Calculated properties

Within PBEsol, alpha-MgLiP (uniaxial strain ∥ [110]: -0.5%) is found to have a volume of 17.7 Å³ per atom.
rutile GeO2 (+2.25% [100]/[001] shear strain) was studied in WC, where its calculated smallest direct gap equals 1.549 eV. In the lab, unstrained GeO2 (rutile, P42/mnm) shows an optical gap of 5.35 eV (direct-allowed transition).
TiZrLaLiO6 (P2/m, monoclinic) was studied in MACE-MPA-0 (machine-learned potential), where its volume equals 12.7 Å³ per atom.
Within CHGNet 0.3.0 (machine-learned potential), Be3Ti (R-3m) (+2.4% uniaxial strain along [11-20]) is found to have an energy relative to the unstrained cell of 2.379 meV/atom and a uniaxial stress, positive in tension of 3.156 GPa.
TiGeO4 (Cmmm, orthorhombic) was studied in PBE, where its volume equals 10.3 Å³ per atom.
Within HSEsol, TaBiBa2O6 (Fm-3m, cubic) is found to have a calculated band gap of 3.55 eV. In the lab, TaBiBa2O6 (R-3) shows a band gap of 3.2 eV (film, 40 nm, optical absorption).
AlGa4As5 (I-4, tetragonal) ((001) in-plane biaxial strain of -2.4%) was studied in WC, where its mean electron mass equals 0.04 electron masses.
Within LDA, TiHf2Se6 (P-3m1, trigonal) (+2.4% biaxial strain parallel to (11-20), zero out-of-plane strain) is found to have a calculated band gap of 0.00 eV.
GaAl3N2P2 (Pm) was studied in PBE, where its calculated band gap equals 0.64 eV.
Al4HfTaC5 (R3m) was studied in revTPSS (remark: doubtful: it includes the strain energy of another functional's geometry), where its energy of formation equals -0.45 eV per atom.
TiVCN (R3m, rhombohedral) was studied in LDA, where its lattice constant a equals 2.925 Å, its lattice constant c equals 14.39 Å, its density equals 5.829 g/cm³, its mean distance to the nearest neighbour equals 2.057 Å, its shortest distance from C to its first shell of neighbours equals 2.035 Å and its longest distance from C to its first shell of neighbours equals 2.085 Å.
CoCdO2 (P-4m2, tetragonal) (uniaxial strain ∥ [110]: +1%) was studied in PBE (remark: doubtful), where its density of states within about 0.4 eV of the Fermi level equals 0.484 states/eV per atom.
V4Sn2C3Ge3 (P3m1, trigonal) was studied in rev-vdW-DF2, where its density equals 5.766 g/cm³, its mean distance to the nearest neighbour equals 2.205 Å, its lattice constant a equals 3.190 Å, its lattice constant c equals 22.71 Å and its mean distance from the V site to its first shell of neighbours equals 2.276 Å.
SiS2-type BeCl2 (+3.6% biaxial strain parallel to (001), zero out-of-plane strain) was studied in r²SCAN+D3(BJ), where its hole mass (harmonic mean over directions) equals 3.293 m_e, its energy relative to the unstrained cell equals 3.088 meV/atom and its mean in-plane stress, positive in tension equals 0.538 GPa.
Within PBEsol, BiAlSc2O6 (R3, rhombohedral) ((0001) in-plane biaxial strain of +1%) is found to have a volume of 11.6 Å³ per atom.
Within LDA, a free-standing 2D crystal of Mo2ZrO8 (isotropic in-plane strain of +1%) is found to have an ionization potential of 8.89 eV.
Ga2S2Te (I4_1md, tetragonal) (+2.4% biaxial strain parallel to (001), zero out-of-plane strain) was studied in PBEsol (remark: doubtful), where its mean electron mass equals 0.43 electron masses.
EuGeN2 (P3m1, trigonal) ((0001) in-plane biaxial strain of -2%) was studied in PBEsol, where its mean Fermi velocity equals 0.991 10⁵ m/s, its largest spin moment on one atom equals 6.409 μB, its energy relative to the unstrained cell equals 3.501 meV/atom and its mean in-plane stress, positive in tension equals -1.900 GPa.
B4P2AsSb (Pmm2, orthorhombic) (uniaxial strain ∥ [001]: +2%) was studied in MACE-MPA-0 (machine-learned potential) (remark: without LO-TO splitting), where its top optical phonon equals 540 cm⁻¹.
Ge3Si5C4 (Pm, monoclinic) was studied in MACE-MPA-0 (machine-learned potential) (remark: doubtful: it relaxed to a cell whose proportions differ from the given one's by over 8%), where its lowest optical phonon at the zone centre (negative if imaginary) equals 80.23 cm⁻¹.
Within PBEsol, ZnMn (Pm-3m, cubic) ((110) in-plane biaxial strain of -1%) is found to have a density of 7.973 g/cm³, a mean distance to the nearest neighbour of 2.521 Å, a shortest distance from Zn to its first shell of neighbours of 2.521 Å, a longest distance from Zn to its first shell of neighbours of 2.548 Å and a strain normal to the (110) plane of 0.565 %.
Within r2SCAN, TiZrSi4 (C2/m, monoclinic) ((010) in-plane biaxial strain of +1%) is found to have a lattice constant a of 14.40 Å, a lattice constant b of 3.594 Å, a lattice constant c of 7.303 Å, a density of 4.418 g/cm³, a mean distance to the nearest neighbour of 2.523 Å and a shortest distance from Si to its first shell of neighbours of 2.337 Å.
Within PBE+D3(BJ), AlCl3 (C2/m, monoclinic) ((001) in-plane biaxial strain of -2.4%) is found to have a mean electron mass of 0.96 electron masses.
SnIn3 (I4/mmm, tetragonal) was studied in PBEsol, where its density of states within about 0.2 eV of the Fermi level equals 0.426 states/eV per atom and its mean Fermi velocity equals 11.99 10⁵ m/s.
PbSnO3 (P4mm) (at 4 GPa) was studied in MS2, where its calculated band gap equals 1.97 eV. As measured, PbSnO3 (Fd-3m) at ambient pressure has a band gap of 2.8 eV (powder, UV-vis diffuse reflectance).
A free-standing 2D crystal of MoWNb2S6Se2 (isotropic in-plane strain of +1.5%) was studied in MS2, where its work function equals 6.05 eV.
Within MACE-MPA-0 (machine-learned potential), Au3Cu2Ag3 (P-4m2) (-1.5% biaxial strain in the (001) plane) is found to have an energy relative to the unstrained cell of 2.258 meV/atom and a mean in-plane stress, positive in tension of -1.526 GPa.
Within PBE, a free-standing 2D crystal of WTe2 is found to have a calculated smallest direct gap of 1.045 eV.
A free-standing 2D crystal of W2SSe3 (isotropic in-plane strain of +1%) was studied in PBEsol, where its work function equals 5.13 eV.
Within SevenNet-l3i5 (machine-learned potential), Sc2InAlN4 (P2/m) is found to have a shear modulus (Hill average) of 83.06 GPa, a Young's modulus (Hill average) of 216.7 GPa, a Poisson's ratio (Hill average) of 0.305, a longitudinal speed of sound in a polycrystal of 7.467 km/s, a transverse speed of sound in a polycrystal of 3.957 km/s and an elastic Debye temperature of 587.5 K.
GaInAs2 (R-3m, rhombohedral) was studied in LDA, where its density of states within about 0.2 eV of the Fermi level equals 0.523 states/eV per atom.
Within PBE, alpha-Li2O ((111) in-plane biaxial strain of -0.8%) is found to have an energy relative to the unstrained cell of 0.585 meV/atom and a mean in-plane stress, positive in tension of -1.435 GPa.